Q: What does vdW-DF-cx give for tetragonal Ni5Au2Sn (I4/mmm) (remark: doubtful: it includes the strain energy of another functional's geometry)?
A: The formation energy from the elements is 0.02 eV atom⁻¹.

Task: estimate the LDA result for D022 VPt3 (I4/mmm) (spins ferromagnetic) (remark: doubtful: it includes the strain energy of another functional's geometry).
Answer: formation energy from the elements -0.48 eV atom⁻¹
In the lab, VPt3 (I4/mmm) shows a formation enthalpy of -110 kJ/mol (direct synthesis calorimetry at 1473 K).

Task: estimate the HSE06+D3 result for monoclinic C6Br6 (P21/c) ((100) biaxial strain, ε = +1.5%).
Answer: length of lattice vector a 8.478 Å, b-axis length 4.228 Å, c-axis length 17.54 Å, D_calc 3.264 g/cc, ⟨dNN⟩ 1.634 Å and smallest first-neighbour distance of carbon 1.397 Å

Task: estimate the rSCAN result for B20 CrGe ((001) biaxial strain, ε = -3%).
Answer: electronic density of states near the Fermi level (within about 0.2 eV) 0.655 states/eV per atom, spin polarization around the Fermi energy 0.61 % and max. atomic spin moment ms 1.910 μB

Task: estimate the HSE03 result for monoclinic HfTi2PdNi3Sb4 (Pm).
Answer: calculated electronic band gap 0.00 eV

Task: estimate the r2SCAN result for KMg4PAs2 (P4/mmm).
Answer: me* 0.40 m_0

Q: What does r2SCAN give for rhombohedral HgGa4As4S (R3m)?
A: The atomic volume is 23.3 A^3/atom.

Q: What does PBEsol give for zircon GdVO4 ((100) biaxial strain, ε = +0.75%) (remark: doubtful)?
A: The harmonic mean of the directional hole effective masses is 5.159 m_0.

Task: estimate the r²SCANh result for hexagonal TiClI3 (P63mc).
Answer: calculated electronic band gap 2.81 eV

Q: What does HSEsol give for rhombohedral Ag8In3Au (R3m) (remark: doubtful: the k-mesh, or the interpolation on it, may be too coarse)?
A: The electronic density of states near the Fermi level (within about 0.4 eV) is 0.312 states/eV per atom.

Q: What does HSE06 give for hexagonal VNi3 (P63/mmc)?
A: The electronic density of states near the Fermi level (within about 0.2 eV) is 0.488 states/eV per atom, the arithmetic mean of the Voigt and Reuss shear moduli is 103.5 GPa, the isotropic Young's modulus in the Voigt–Reuss–Hill (VRH) scheme is 271.3 GPa, the elastic stiffness c11 is 421.8 GPa, the elastic stiffness c12 is 171.0 GPa and the elastic stiffness c13 is 136.4 GPa.

Task: estimate the PBEsol result for monoclinic Ni8Sn3 (C2/m).
Answer: D_calc 9.787 g/cc, ⟨dNN⟩ 2.551 Å, length of lattice vector a 8.017 Å, b-axis length 3.733 Å, c-axis length 9.756 Å and β angle of the conventional unit cell 106.4 degrees

Q: What does PBEsol give for monoclinic HfSi4C4Sn (Cm)?
A: The formation energy from the elements is 0.16 eV atom⁻¹.

Task: estimate the r2SCAN result for fcc Co.
Answer: electronic density of states near the Fermi level (within about 0.2 eV) 0.649 states/eV per atom, mean Fermi velocity ⟨vF⟩ 5.373 10⁵ m/s, spin polarization around the Fermi energy -61.25 %, arithmetic mean of the Voigt and Reuss shear moduli 108.9 GPa, isotropic Young's modulus in the Voigt–Reuss–Hill (VRH) scheme 279.4 GPa and elastic stiffness c11 290.2 GPa
In experiments on it, the Young's modulus is 199.7 GPa (β (fcc), 298 K) and the C11 is 225 GPa (298 K). In experiments on Co (P63/mmc), the shear modulus is 80 GPa (298 K).

Task: estimate the r²SCAN+D3(BJ) result for trigonal In5SbTe9 (P31m).
Answer: electronic density of states near the Fermi level (within about 0.4 eV) 0.225 states/eV per atom

Task: estimate the HSE06 result for trigonal Mg2Hg3ZnS6 (P3m1) (at 2 GPa).
Answer: calculated electronic band gap 1.55 eV

Q: What does PBEsol give for trigonal TiAgAl3 (P3m1)?
A: The atomic volume is 17.8 A^3/atom.

Task: estimate the SevenNet-0 (machine-learned potential) result for monoclinic Au2HgSiSTe3 (Cm).
Answer: arithmetic mean of the Voigt and Reuss shear moduli 3.65 GPa, isotropic Young's modulus in the Voigt–Reuss–Hill (VRH) scheme 10.36 GPa, Poisson's ratio (Voigt–Reuss–Hill average) 0.419, longitudinal sound speed in the polycrystalline material 1.880 km s⁻¹, polycrystalline shear wave velocity 0.703 km s⁻¹ and Debye temperature (elastic) 77.19 K

Task: estimate the LDA result for hexagonal Co5Al (P-62m).
Answer: electronic density of states near the Fermi level (within about 0.2 eV) 1.301 states/eV per atom, spin polarization around the Fermi energy -59.14 % and max. atomic spin moment ms 1.328 μB

Q: What does MS-B86bl give for TbTeF (P4/nmm) (remark: doubtful: it includes the strain energy of another functional's geometry)?
A: The formation energy from the elements is -2.47 eV atom⁻¹.

Q: What does r²SCAN+D3(BJ) give for monoclinic TiVPtSe6 (Cm)?
A: The electronic density of states near the Fermi level (within about 0.2 eV) is 0.237 states/eV per atom, the spin polarization around the Fermi energy is 57.58 % and the max. atomic spin moment ms is 1.408 μB.

Task: estimate the r2SCAN result for cubic BaNbS3 (Pm-3m).
Answer: atomic volume 23.2 A^3/atom

Q: What does rSCAN give for potarite (PdHg) (P4/mmm)?
A: The electronic density of states near the Fermi level (within about 0.2 eV) is 0.262 states/eV per atom and the mean Fermi velocity ⟨vF⟩ is 10.21 10⁵ m/s.

Q: What does r2SCAN give for rhombohedral InAl4As4Sb (R3m) ((0001) biaxial strain, ε = -1%)?
A: The atomic volume is 24.8 A^3/atom.

Task: estimate the MACE-MPA-0 (machine-learned potential) result for orthorhombic Rb2K2Zn2SnSi (Amm2).
Answer: formation energy from the elements -0.07 eV atom⁻¹

Q: What does WC give for orthorhombic Fe5Pt6Pd (Cmmm)?
A: The magnetization M is 1.46 Bohr magnetons per atom.

Task: estimate the LDA result for orthorhombic YScAl4 (Pmma).
Answer: calculated electronic band gap 0.00 eV

Q: What does HSE06 give for rhombohedral MgIn2HfO6 (R-3) (uniaxial [1-100] strain of -1%)?
A: The atomic volume is 12.3 A^3/atom.

Q: What does r²SCAN+D3(BJ) give for trigonal Sn3Zr2SSe9 (P3m1)?
A: The atomic volume is 25.6 A^3/atom.

Q: What does PET-MAD-S 1.6 (machine-learned potential) give for Cd3ZnS2Te2 (R3m) (+0.5% biaxial strain in the (0001) plane)?
A: The energy relative to the unstrained structure is 0.385 meV per atom and the average of the two in-plane principal stresses (tension taken as positive) is 0.431 GPa.

Task: estimate the r2SCAN result for tetragonal SrZrSb (I4/mmm) ((001) biaxial strain, ε = +3.6%).
Answer: atomic volume 31.0 A^3/atom

Task: estimate the PET-MAD-S 1.6 (machine-learned potential) result for Hf2C (P-3m1).
Answer: formation energy from the elements -0.77 eV atom⁻¹